First-principles data

HSE06 run on tetragonal FH2MgRb (space group No. 123), neutral Mg self-interstitial, 40 atoms per supercell finished: computed maximum gap around the Fermi energy = 2.441 eV, computed E_gap (HOMO-LUMO) = 1.542 eV
CAM-B3LYP run on half-Heusler FeTeTi finished: computed maximum gap around the Fermi energy = 4.499 eV, computed E_gap (HOMO-LUMO) = 4.499 eV
DD-r2SCANH run on zircon-type ScVO4 (space group I41/amd), Pd substituting for V, 1 in 8 (remark: doubtful) finished: computed maximum gap around the Fermi energy = 2.567 eV [experimental value: undoped ScVO4 (I41/amd): optical gap 3.49 eV (77 K, lowest band of the luminescence excitation spectrum)]
HSE06 run on rhombohedral Al2BGa4P7 (space group No. 160) finished: computed maximum gap around the Fermi energy = 1.506 eV, computed E_gap (HOMO-LUMO) = 1.506 eV
PBEsol run on monoclinic MgO4SnZn (space group No. 8), F on the O site (site 5 of 6), 1/16 substitution finished: computed maximum gap around the Fermi energy = 0.577 eV, computed E_gap (HOMO-LUMO) = 0.000 eV
DSH run on tetragonal BaCrO4 (space group No. 88), W on the Cr site, 1/10 substitution finished: computed maximum gap around the Fermi energy = 6.147 eV, computed E_gap (HOMO-LUMO) = 6.147 eV [experimental value: undoped BaCrO4 (Pnma): band gap 2.63 eV (powder, UV-visible diffuse reflectance)]
evGW@r2SCAN run on trigonal Mg3Nb6O11 (space group No. 164) finished: computed maximum gap around the Fermi energy = 1.381 eV, computed E_gap (HOMO-LUMO) = 1.381 eV
r2SCAN run on rhombohedral ordered AlP0.8Sb0.2 (space group No. 160) finished: computed maximum gap around the Fermi energy = 0.275 eV, computed E_gap (HOMO-LUMO) = 0.275 eV
HSE06+D3(BJ) run on trigonal Ga7InSe7Te (space group No. 156), neutral In-on-Ga antisite (site 4 of 7), 48 atoms per supercell finished: computed maximum gap around the Fermi energy = 0.934 eV, computed E_gap (HOMO-LUMO) = 0.934 eV
HSE06 run on monoclinic Ga2InN6Sc3 (space group No. 6), O on the N site (next to 3 Ga and 3 Sc), 1/12 substitution finished: computed maximum gap around the Fermi energy = 1.803 eV, computed E_gap (HOMO-LUMO) = 0.000 eV
PBEsol run on trigonal O6SrTeZr (space group No. 149), Hf on the Zr site, 1/6 substitution finished: computed maximum gap around the Fermi energy = 2.733 eV, computed E_gap (HOMO-LUMO) = 2.733 eV
r2SCAN0 run on cubic Be3Te4Zn (space group No. 215), S on the Te site, 1/32 substitution finished: computed maximum gap around the Fermi energy = 3.554 eV, computed E_gap (HOMO-LUMO) = 3.554 eV